Crystal  Symmetry  System  Functional  Remark  Result  measured
TaNbRu2  P4mm  +3% biaxial strain in the (110) plane  r2SCAN  -  cell length a 3.049 angstrom; unit-cell parameter c 28.11 angstrom; mass density 12.12 g/cc; nearest-neighbor distance averaged over all atoms 2.665 angstrom; shortest Ru–X distance (X in the first shell) 2.598 angstrom; longest Ru–neighbour distance in the first coordination sphere 3.411 angstrom  -
MgCoO2  R-3m, no. 166  at 8 GPa  PBEsol  -  cell length a 2.899 angstrom; unit-cell parameter c 14.53 angstrom; mass density 5.427 g/cc; nearest-neighbor distance averaged over all atoms 2.054 angstrom; shortest Mg–X distance (X in the first shell) 2.043 angstrom; longest Mg–neighbour distance in the first coordination sphere 2.043 angstrom  -
Ba2Ni5Ge4  C2/m, no. 12  +0.8% biaxial strain in the (010) plane  r2SCAN  -  cell length a 12.57 angstrom; unit-cell parameter b 4.014 angstrom; unit-cell parameter c 9.615 angstrom; mass density 6.692 g/cc; nearest-neighbor distance averaged over all atoms 2.509 angstrom; shortest Ba–X distance (X in the first shell) 3.381 angstrom  Ba2Ni5Ge4 (C2/m): a = 12.523, b = 4.056, c = 9.503 Å (on the paper's own axes)
ZrPt3Si4  Pm, no. 6  +1.5% biaxial strain in the (001) plane  PBEsol  -  cell length a 5.773 angstrom; unit-cell parameter b 3.678 angstrom; unit-cell parameter c 6.061 angstrom; mass density 10.18 g/cc; nearest-neighbor distance averaged over all atoms 2.472 angstrom; shortest Pt–X distance (X in the first shell) 2.406 angstrom  -
In2Ga3As5  I-4m2, no. 119  +1.5% uniaxial strain along [110]  PBEsol  -  cell length a 4.140 angstrom; unit-cell parameter c 29.09 angstrom; mass density 5.419 g/cc; nearest-neighbor distance averaged over all atoms 2.504 angstrom; shortest Ga–X distance (X in the first shell) 2.476 angstrom; longest Ga–neighbour distance in the first coordination sphere 2.483 angstrom  -
hexagonal La2O3  P-3m1, no. 164  +2% uniaxial strain along [0001]  PBE  -  cell length a 3.919 angstrom; unit-cell parameter c 6.306 angstrom; mass density 6.451 g/cc; nearest-neighbor distance averaged over all atoms 2.440 angstrom; shortest La–X distance (X in the first shell) 2.362 angstrom; longest La–neighbour distance in the first coordination sphere 2.752 angstrom  unstrained La2O3 (hexagonal, P-3m1): a = 3.937, c = 6.13 Å, density = 6.51 g/cm³ (X-ray)
Ga2Al3P2As3  Cm, no. 8  -  PBE  -  cell length a 20.74 angstrom; unit-cell parameter b 3.994 angstrom; unit-cell parameter c 5.638 angstrom; mass density 3.747 g/cc; nearest-neighbor distance averaged over all atoms 2.419 angstrom; conventional unit cell angle β 105.8 °  -
Bi5SbTe9  -  sheet  PBEsol  -  cell length a 4.325 angstrom; unit-cell parameter b 22.51 angstrom; nearest-neighbor distance averaged over all atoms 3.055 angstrom; distance between the outermost atomic planes 7.529 angstrom; shortest Sb–X distance (X in the first shell) 2.955 angstrom; longest Sb–neighbour distance in the first coordination sphere 3.183 angstrom  -
ScCuS2  P3m1  -  PBE  -  cell length a 3.756 angstrom; unit-cell parameter c 6.025 angstrom; mass density 3.894 g/cc; nearest-neighbor distance averaged over all atoms 2.360 angstrom  a = 3.729, c = 6.099 Å (trigonal)
InGaSSe  P-6m2  -1% uniaxial strain along [1-100]  PBE+D3(BJ)  -  cell length a 3.780 angstrom; unit-cell parameter c 16.15 angstrom; mass density 4.881 g/cc; nearest-neighbor distance averaged over all atoms 2.502 angstrom; shortest In–X distance (X in the first shell) 2.608 angstrom; longest In–neighbour distance in the first coordination sphere 2.777 angstrom  -
SnSi5C6  R3  -1.5% uniaxial strain along [1-100]  PBE  -  cell length a 5.447 angstrom; unit-cell parameter c 15.66 angstrom; mass density 4.064 g/cc; nearest-neighbor distance averaged over all atoms 1.909 angstrom; shortest Si–X distance (X in the first shell) 1.863 angstrom; longest Si–neighbour distance in the first coordination sphere 1.979 angstrom  -
Ta6NbC7  R-3m, no. 166  +2% biaxial strain in the (0001) plane  PBEsol  -  cell length a 3.206 angstrom; unit-cell parameter c 53.10 angstrom; mass density 13.31 g/cc; nearest-neighbor distance averaged over all atoms 2.238 angstrom; shortest Ta–X distance (X in the first shell) 2.230 angstrom; longest Ta–neighbour distance in the first coordination sphere 2.245 angstrom  -
MoP  P-6m2  +0.8% uniaxial strain along [0001]  PBEsol  -  cell length a 3.201 angstrom; unit-cell parameter c 3.198 angstrom; mass density 7.429 g/cc; nearest-neighbor distance averaged over all atoms 2.444 angstrom; shortest P–X distance (X in the first shell) 2.444 angstrom; longest P–neighbour distance in the first coordination sphere 2.444 angstrom  unstrained MoP (WC type, P-6m2): a = 3.23, c = 3.2 Å; unstrained MoP (hexagonal, P-6m2): density = 7.34 g/cm³ (298 K)
Al2B2N3P  Pmm2, no. 25  -  rev-vdW-DF2  -  cell length a 3.004 angstrom; unit-cell parameter b 6.521 angstrom; unit-cell parameter c 5.262 angstrom; mass density 2.393 g/cc; nearest-neighbor distance averaged over all atoms 1.686 angstrom  -
BeZn4Se5  I-4m2  -  PBE  -  cell length a 3.961 angstrom; unit-cell parameter c 28.29 angstrom; mass density 4.980 g/cc; nearest-neighbor distance averaged over all atoms 2.418 angstrom  -
CuAlF4  Cmmm  -  PBEsol  doubtful  cell length a 6.776 angstrom  -
Sc3Ga2N5  I4/mmm  -  PBE  -  cell length a 3.141 angstrom; unit-cell parameter c 22.14 angstrom; mass density 5.237 g/cc; nearest-neighbor distance averaged over all atoms 2.184 angstrom; shortest Sc–X distance (X in the first shell) 2.174 angstrom; longest Sc–neighbour distance in the first coordination sphere 2.303 angstrom  -
CoNiGeSi  P21/m, no. 11  -  PBEsol  -  cell length a 5.241 angstrom; unit-cell parameter b 3.205 angstrom; unit-cell parameter c 5.835 angstrom; mass density 7.398 g/cc; nearest-neighbor distance averaged over all atoms 2.280 angstrom; conventional unit cell angle β 90.22 °  -
V2Mo3Ge2Si  Ibam, no. 72  -  PBE  -  cell length a 9.635 angstrom; unit-cell parameter b 9.741 angstrom; unit-cell parameter c 4.938 angstrom  -
ZrFe6Ge6  P6/mmm, no. 191  -  PBE  -  cell length a 5.069 angstrom; unit-cell parameter c 8.094 angstrom  a = 5.065, c = 8.057 Å (powder X-ray diffraction)
MoSSe  P-6m2  -  PBE+D3(BJ)  -  cell length a 3.211 angstrom; unit-cell parameter c 12.41 angstrom; mass density 6.203 g/cc; nearest-neighbor distance averaged over all atoms 2.465 angstrom  -
Au3CuSn4  C2/m, no. 12  +2% biaxial strain in the (001) plane  r2SCAN  -  cell length a 13.42 angstrom; unit-cell parameter b 4.424 angstrom; unit-cell parameter c 7.367 angstrom; mass density 10.52 g/cc; nearest-neighbor distance averaged over all atoms 2.734 angstrom; shortest Au–X distance (X in the first shell) 2.638 angstrom  -
Pb2SSe  R-3m, no. 166  +0.75% biaxial strain in the (0001) plane  PBE  -  cell length a 4.354 angstrom; unit-cell parameter c 21.02 angstrom; mass density 7.585 g/cc; nearest-neighbor distance averaged over all atoms 3.045 angstrom; shortest Se–X distance (X in the first shell) 3.103 angstrom; longest Se–neighbour distance in the first coordination sphere 3.103 angstrom  -
Sr2HfTiO6  Amm2, no. 38  -  r2SCAN  -  cell length a 7.960 angstrom; unit-cell parameter b 5.712 angstrom; unit-cell parameter c 5.741 angstrom; mass density 6.330 g/cc; nearest-neighbor distance averaged over all atoms 2.091 angstrom; shortest Hf–X distance (X in the first shell) 2.010 angstrom  -